Ni4Pd4Cu [I4/mmm] / r²SCAN / mass density 10.52 g/cm³ / signed distance to the hull of all other phases (positive above) 29 meV per atom / E_coh 4.33 eV per atom / total density of states (TDOS) at E_F 0.62 per eV per atom
CaTiInSi2 [Cmc21] / r²SCAN / mass density 4.16 g/cm³ / E_coh 4.07 eV per atom / total density of states (TDOS) at E_F 0.318 per eV per atom
GdBiO3 [P21/m] / HSE / theoretical band gap E_g 3.8 eV [experiment: GdBiO3 (fluorite-type cubic, Fm-3m): band gap 2.25 eV (powder, UV-Vis diffuse reflectance)]
Mg2Pd6Pt [P42/mnm] / r²SCAN / mass density 10.72 g/cm³ / signed distance to the hull of all other phases (positive above) 4 meV per atom / E_coh 4.19 eV per atom / total density of states (TDOS) at E_F 0.87 per eV per atom
SrB2TeO6 [P-1], no spin / r²SCAN / atomic volume 14 Å³ per atom
Li2Ti3Bi2Te2 [P-3m1] / r²SCAN / G 27 GPa / modulus of elasticity in tension 68 GPa
Co3Se4 [P2/m] / r²SCAN / formation enthalpy -0.3 eV per atom [experiment: Co0.75Se (alloy, γ): formation enthalpy -54.5 kJ/mol (298.15 K, recalculated from 700 K with estimated heat capacity, electrochemical cell EMF)]
Cd2Au2S3 [F222] / r²SCAN / bulk elastic modulus 58 GPa
La2HfO5 [Pnma] / HSE / theoretical band gap E_g 5.6 eV
Sc4MnNi [F-43m] / r²SCAN / mass density 4.01 g/cm³ / E_coh 4.19 eV per atom / total density of states (TDOS) at E_F 1.272 per eV per atom
W3Co2Al [P4/mmm] / r²SCAN / atomic volume 14 Å³ per atom
YSc2Ge [Cmcm] / r²SCAN / atomic volume 24 Å³ per atom
Ru2VO5 [Cc] / r2SCAN+U / atomic volume 11 Å³ per atom
BaFeZnAs2 [P4/nmm], double counting: fixed, bands: r2scan, kelvin: 600 / r2SCAN+DMFT at 600 K with a fixed double counting, paramagnetic / DMFT-calculated electronic gap of the paramagnet 0.0 eV / largest long-lived local moment of the paramagnet along a single axis from dynamical mean-field theory 0.78 μ_B / maximum root-mean-square z component of the instantaneous local moment in DMFT 2.00 μ_B
Sc2TiMnRh2 [P-3m1] / r²SCAN / mass density 6.71 g/cm³ / signed distance to the hull of all other phases (positive above) 134 meV per atom / E_coh 5.10 eV per atom / total density of states (TDOS) at E_F 0.80 per eV per atom
MnFe3 (2 1 0) surface [Fm-3m] / r²SCAN / E_surf 2.1 J/m²
VSiO3 [R-3] / HSE / atomic volume 9 Å³ per atom
Mn2Be [I4/mcm] / GGA-PBEsol / formation enthalpy -0.1 eV per atom
LiFeAsO4 [Fdd2] / r2SCAN+U (remark: the magnetic order is undecided) / largest atomic magnetic moment 3.36 μ_B / saturation magnetization 0.00 T / ferromagnetic stabilization energy relative to the lowest competing magnetic order -0.2 meV per magnetic atom
V6Si4O13F2 [P-1] / the RPA on the spins' coupling (on r2SCAN+U's orbitals) / E_AFM − E_FM (RPA) -262 meV per magnetic atom
alpha-PbO2-type GeO2 [Pbcn] / r²SCAN / mass density 6.35 g/cm³ / E_coh 4.97 eV per atom [experiment: GeO2 (phase not stated): density 4.25 g/cm³; GeO2 (tetragonal, P42/mnm): cohesive energy 4.9919 eV per atom (0 K)]
ScCrO2 (1 1 -1) surface [P2/c] / r²SCAN / E_surf 0.8 J/m²
SrTi3Au5 [P21/m] / r²SCAN / largest atomic magnetic moment 0.96 μ_B / saturation magnetization 0.00 T / abs(P(E_F)) 0.00 % / ferromagnetic stabilization energy relative to the lowest competing magnetic order -10 meV per magnetic atom
InGeO [C2/m] / r²SCAN / formation enthalpy -1.0 eV per atom